{"formula": "zirconium vanadium nitride (ZrV₄₇N₂₄)", "sg": "Cm, no. 8", "xc": "DFT (r2SCAN)", "average volume per atom [A^3/atom]": 10}
{"formula": "bismuth indium oxide (BiInO₄)", "sg": "Cmmm, no. 65", "xc": "DFT (r2SCAN)", "average volume per atom [A^3/atom]": 13}
{"formula": "BaNi2Al3", "sg": "Cmcm", "xc": "DFT (r2SCAN)", "average volume per atom [A^3/atom]": 18}
{"formula": "strontium calcium titanium antimonide (Sr₈Ca₁₅TiSb₁₆)", "sg": "Cm, no. 8", "xc": "HSEsol", "average volume per atom [A^3/atom]": 35}
{"formula": "Bi2Ta6O19", "sg": "P63/mcm", "xc": "DFT (r2SCAN)", "average volume per atom [A^3/atom]": 13}
{"formula": "K2NiF4-type Ba₂ZrO₄", "experiment": "volume = 17.16 Å³/atom (diffraction)", "xc": "r²SCAN0", "average volume per atom [A^3/atom]": 17}
{"formula": "copper gallium aluminum sulfide (Cu₂GaAlS₄)", "sg": "I-4, no. 82", "xc": "r²SCAN+rVV10", "average volume per atom [A^3/atom]": 18}
{"formula": "Bi4As2S3", "sg": "R-3m", "xc": "r²SCAN+rVV10", "average volume per atom [A^3/atom]": 28}
{"formula": "calcium vanadium tungsten oxide (Ca₁₂V₇WO₃₂)", "sg": "P1, no. 1", "xc": "PBE0", "average volume per atom [A^3/atom]": 13}
{"formula": "Gd-Al compound Gd₂Al₃", "sg": "R-3m, no. 166", "xc": "DFT (r2SCAN)", "average volume per atom [A^3/atom]": 23}
{"formula": "Nb3AlC2", "sg": "P63/mmc", "xc": "DFT (LDA)", "average volume per atom [A^3/atom]": 13}
{"formula": "tin oxide (Sn₂O₃)", "sg": "R-3, no. 148", "xc": "hybrid DFT (HSE06)", "average volume per atom [A^3/atom]": 19}
{"formula": "Hf-Os-Bi compound Hf₆OsBi₂", "sg": "P-62m, no. 189", "xc": "DFT (r2SCAN)", "average volume per atom [A^3/atom]": 22}
{"formula": "La3IrCu5", "sg": "P-6m2", "xc": "DFT (r2SCAN)", "average volume per atom [A^3/atom]": 21}
{"formula": "Au2 Ge1 Hg1 S3 Se1", "sg": "Cm, no. 8", "xc": "DFT (r2SCAN)", "average volume per atom [A^3/atom]": 24}
{"formula": "B7 Cu1 F32 Ga8", "sg": "P1, no. 1", "xc": "DFT (r2SCAN)", "average volume per atom [A^3/atom]": 15}
{"formula": "Ho-Rh-Cu compound Ho₂RhCu", "sg": "P2₁/m, no. 11", "xc": "r²SCAN+rVV10", "average volume per atom [A^3/atom]": 20}
{"formula": "Ba2YMn3O8", "sg": "P4/mmm", "xc": "DFT (r2SCAN)", "average volume per atom [A^3/atom]": 13}
{"formula": "La-Cr compound La₃₁Cr", "sg": "Pm-3m, no. 221", "xc": "DFT-PBEsol", "average volume per atom [A^3/atom]": 33}
{"formula": "mercury zinc selenide (HgZn₂Se₃)", "sg": "Imm2, no. 44", "xc": "DFT (r2SCAN)", "average volume per atom [A^3/atom]": 25}
{"formula": "beta-PtO₂", "sg": "Pnnm, no. 58", "case": "no spin", "xc": "r²SCAN+U+rVV10", "average volume per atom [A^3/atom]": 11}
{"formula": "strontium cobalt oxide (SrCoO₃)", "sg": "C2/m, no. 12", "experiment": "SrCoO3 (Pm-3m): volume = 11.23 Å³/atom (diffraction)", "xc": "DFT (r2SCAN)", "average volume per atom [A^3/atom]": 11}
{"formula": "Bi3SbSe6", "sg": "R-3m", "xc": "r²SCAN+rVV10", "average volume per atom [A^3/atom]": 29}
{"formula": "lithium palladium antimonide (LiPdSb)", "sg": "P6₃/mmc, no. 194", "xc": "DFT (r2SCAN)", "average volume per atom [A^3/atom]": 18}
{"formula": "NaNb2Te4", "sg": "P3m1", "xc": "optB86b-vdW", "average volume per atom [A^3/atom]": 27}
{"formula": "R-Nb₂O₅", "experiment": "volume = 14.64 Å³/atom (diffraction)", "xc": "DFT (r2SCAN)", "average volume per atom [A^3/atom]": 14}
{"formula": "scandium aluminum nitride (Sc₉Al₃N₂)", "sg": "P4/mmm, no. 123", "xc": "DFT (r2SCAN)", "average volume per atom [A^3/atom]": 18}
{"formula": "Pt3Te2", "sg": "R32", "xc": "DFT (r2SCAN)", "average volume per atom [A^3/atom]": 21}
{"formula": "tungsten rhodium silicide (W₂₃Rh₄₈Si)", "sg": "Pm, no. 6", "xc": "DFT (r2SCAN)", "average volume per atom [A^3/atom]": 14}
{"formula": "O12 Te3 W1", "sg": "P-1, no. 2", "xc": "DFT (r2SCAN)", "average volume per atom [A^3/atom]": 12}
{"formula": "lutetium mercury oxide (Lu₂HgO₄)", "sg": "Fd-3m, no. 227", "xc": "DFT (r2SCAN)", "average volume per atom [A^3/atom]": 15}
{"formula": "chromium silicide (Cr₃Si₄)", "sg": "I4/mmm, no. 139", "xc": "DFT-PBEsol", "average volume per atom [A^3/atom]": 12}